IrPO4 (Cmcm) | TASK | theoretical electronic band gap 1.69 eV
hexagonal delafossite CuScO₂ | HSE06 | theoretical min. direct gap 3.75 eV; vs measured: CuScO2 (3-layer polytype, R-3m): optical gap 3.88 eV (powder, UV-vis absorption spectra)
Ca2MoTc2O12 (C2/c) | r2SCAN | modulus of rigidity 25 GPa | elastic modulus 62 GPa
KIn₆As₅Te₂ (P4̄m2) | the study of doping limits (r2SCAN, against HSE06's band edges) | p-type doping limit relative to the valence band maximum 0.05 eV | n-type doping limit (E_CBM − EF) -0.97 eV
CsMnSe2 (P6222) | r2SCAN+rVV10 | magnetic moment 0.00 μB/atom
Hf₃ZnC₂ (P6₃/mmc) | r2SCAN | E_form -0.80 eV per atom
YAgP₂S₆ (Cc) | r2SCAN+U+rVV10 | bulk modulus 27 GPa
Si₃As (P3̄m1) | r2SCAN+rVV10 | modulus of rigidity 36 GPa | elastic modulus 87 GPa
FeVSi₂O₆ (P2₁/c) | r2SCAN+U | modulus of rigidity 60 GPa | elastic modulus 153 GPa
Li3PoF (Pm-3m) | HSE06 | theoretical min. direct gap 3.15 eV | theoretical Eg^SOC 3.08 eV
Rb₂PtSe₂ (Immm) | r2SCAN+rVV10 | E_form -1.06 eV per atom
Sc₄V₂O₁₁ (P1̄) | r2SCAN+U | magnetic moment 0.00 μB/atom
CsHf₂ZrTiN₅ (R3m) | r2SCAN+rVV10 | bulk modulus 177 GPa
YMnGe (P4/nmm), (001) surface, slab: large | r2SCAN | ΔE_H* (r2SCAN) -0.68 eV | ΔE_N* (r2SCAN) -1.00 eV | r²SCAN adsorption energy difference ΔE_H* − ΔE_N* 0.31 eV
CsLiO (R-3m) | optB86b-vdW | cell volume per atom 19.5 A^3/atom
Zr₄CuP₅ (P2/m) | r2SCAN | bulk modulus 112 GPa
Ca₂C₃ (C2/m) | r2SCAN+rVV10 | magnetic moment 0.00 μB/atom
LaInSb (P4/nmm) | r2SCAN+rVV10 | volumetric mass density 6.42 g/cm^3 | E_hull (compound itself excluded from the hull) 90 meV per atom | cohesive energy Ec 4.15 eV per atom | density of states at the Fermi level 0.28 per eV per atom
BaBi₃ (Pm3̄m), hydrogen interstitial | r2SCAN+rVV10 | change in total cell magnetisation on addition of one hydrogen atom 0.00 μ_B
Ag₄SnGe₃P₄H₁₂I₈Br₄ (P1) | HSE06 | magnetic moment 0.00 μB/atom
FeO (C2/c) | HSE06 | magnetic moment 0.00 μB/atom
Rb₅Gd₂Sc₃O₁₀ (C2/m) | HSE06 | theoretical min. direct gap 4.83 eV | theoretical Eg^SOC 4.80 eV
CsSc₁₂Si₂Te₁₂ (P3̄m1) | r2SCAN+rVV10 | modulus of rigidity 34 GPa | elastic modulus 85 GPa
Co(PO₂Cl₂)Cl·H₂O (P2₁/c) | r2SCAN+U+rVV10 | cell volume per atom 14.8 A^3/atom